First-principles data

## C6H6N2OS2 (space group P21), at 2 GPa
vdW-DF results
average volume per atom: 11 Å³/atom
measured: C6H6N2OS2 (P21) at ambient pressure: volume = 11.79 Å³/atom (203 K, diffraction)

## MnB4 (space group Pnnm), +1.5% uniaxial strain along [001]
DFT (PBEsol) results
total magnetic moment per atom: 0.1 μB per atom

## MgYRh2Ge2 (space group P-3m1)
MACE-MPA-0 (machine-learned potential) results
second-order elastic constant C44: 49.15 GPa
VRH Poisson's ratio: 0.279
longitudinal wave speed cL in a polycrystal: 4.864 km s⁻¹
polycrystalline transverse sound velocity: 2.693 km s⁻¹
Debye temperature ΘD from the average sound velocity: 341.2 K

## TaFeNi2 (space group P4/mmm)
BEEF-vdW results
total magnetic moment per atom: 0.2 μB per atom

## C4O2Se4 (space group P21/c), 3 GPa
HSE06+D3 results
average volume per atom: 17 Å³/atom

## Hf3TeSeS4, ultrathin sheet
rSCAN results
directionally averaged hole effective mass (harmonic mean): 0.263 m0

## AmO2 (space group Fm-3m), +1.5% biaxial strain in the (001) plane
DFT (r2SCAN) results
maximum site-projected spin moment: 5.366 Bohr magnetons
total energy per atom referenced to zero strain: 6.607 meV per atom
mean biaxial stress (tension positive): 5.683 GPa

## B20 CrGe (space group P213)
DFT (PBEsol) results
average volume per atom: 13 Å³/atom

## YNiS3 (space group Pnma)
BEEF-vdW results
electronic density of states near the Fermi level (within about 0.4 eV): 0.446 states/eV per atom

## CoNiCl6 (space group R-3m)
DFT (LDA) results
remark: doubtful: it includes the strain energy of another functional's geometry
total-energy difference E − E(ordered P-31m): 1.054 meV per atom

## BaSrAu3 (space group Amm2), 2 GPa
SOGGA results
computed electronic band gap: 0.0 eV

## HfCoSi (space group Pnma), +5.4% shear strain between [001] and [100]
DFT (r2SCAN) results
electronic density of states near the Fermi level (within about 0.4 eV): 0.644 states/eV per atom
total energy per atom referenced to zero strain: 16.34 meV per atom
shearing stress: 6.679 GPa

## AcRuCoO6 (space group P-31c)
DFT (r2SCAN) results
crystallographic density Dx: 6.804 g/cm^3
average nearest-neighbor distance ⟨dNN⟩: 1.952 angstrom
length of lattice vector a: 5.065 angstrom
lattice constant c: 10.61 angstrom

## Sn3S2Se (space group C2/c), cell parameters taken from Pb3S2Se
DFT (PBEsol) results
average nearest-neighbor distance ⟨dNN⟩: 2.909 angstrom
average distance from the Sn site to its 6 nearest neighbors: 2.987 angstrom

## In2Ga4AlSb7 (space group R3m), +1.5% (11-20) biaxial strain
DFT (r2SCAN) results
length of lattice vector a: 4.471 angstrom
lattice constant c: 77.14 angstrom
crystallographic density Dx: 5.237 g/cm^3
average nearest-neighbor distance ⟨dNN⟩: 2.704 angstrom
shortest center-to-vertex distance in the In coordination polyhedron: 2.784 angstrom
maximum distance from In to its first-shell neighbors: 2.864 angstrom

## ZnGa2SnN4 (space group Pm)
HSEsol results
computed electronic band gap: 1.4 eV

## Cu2CrSe4 (space group I-42m), +1% uniaxial strain along [001]
rev-vdW-DF2 results
total energy per atom referenced to zero strain: 0.141 meV per atom
uniaxial stress (+ tensile, − compressive): 0.290 GPa

## Fe2Pd3Ni3 (space group Pmmm), -1% biaxial strain in the (001) plane
r2SCAN+rVV10 results
average volume per atom: 12 Å³/atom

## Mn2CoMg (space group F-43m)
hybrid DFT (HSE06) results
remark: doubtful
electronic density of states near the Fermi level (within about 0.2 eV): 0.302 states/eV per atom
spin polarisation of the electronic states near the Fermi level: 83.27 %
maximum site-projected spin moment: 4.095 Bohr magnetons

## In6WO12 (space group R-3)
PET-OMAD-S (machine-learned potential) results
average volume per atom: 12 Å³/atom
measured: volume = 12.19 Å³/atom (diffraction)

## Zn2HfSiO6 (space group R3)
hybrid DFT (HSE06) results
computed electronic band gap: 5.4 eV

## C18Br6 (space group Fdd2), 1.5 GPa
SevenNet-l3i5+D3(BJ) (machine-learned potential) results
remark: without LO-TO splitting
ω_max(Γ): 2125 cm^-1

## KSmSe2 (space group R-3m), +2% uniaxial strain along [11-20], other dimensions held
DFT (PBEsol) results
electronic density of states near the Fermi level (within about 0.2 eV): 2.271 states/eV per atom
⟨vF⟩: 0.501 10⁵ m/s
spin polarisation of the electronic states near the Fermi level: 99.97 %
maximum site-projected spin moment: 5.210 Bohr magnetons
total energy per atom referenced to zero strain: 1.851 meV per atom
uniaxial stress (+ tensile, − compressive): 1.136 GPa

## C4H16B5NO11 (space group P1), +1.5% (001) biaxial strain
rVV10 results
remark: doubtful: the cell isn't fully relaxed
average volume per atom: 9 Å³/atom
measured: unstrained C4H16B5NO11 (P1): volume = 9.50 Å³/atom (120 K, diffraction)

## V2MoAl (space group P42/mmc)
PET-OMat-S (machine-learned potential) results
average volume per atom: 14 Å³/atom

## AgZnGaSe3 (space group Cm), +1% strain applied along the [010] axis
r2SCAN+D3(BJ)-ATM results
total energy per atom referenced to zero strain: 0.466 meV per atom
uniaxial stress (+ tensile, − compressive): 0.620 GPa

## spinel MgIn2Se4
r2SCAN+D3(BJ) results
computed electronic band gap: 1.5 eV

## MnIr3Al2 (space group P-3m1), 5 GPa
DFT (PBEsol) results
computed electronic band gap: 0.0 eV

## In3Ag2Co2Sb3 (space group P3m1), -1.2% strain applied along the [1-100] axis
rev-vdW-DF2 results
average volume per atom: 22 Å³/atom

## GaBN2 (space group P3m1), -2% biaxial strain in the (0001) plane
DSH results
computed direct band gap: 5.049 eV

## Ag5Pd3 (space group P2/m)
AM05 results
electronic density of states near the Fermi level (within about 0.2 eV): 0.398 states/eV per atom

## Cu3NbS4 (space group I-42m)
M05-2X results
computed direct band gap: 4.349 eV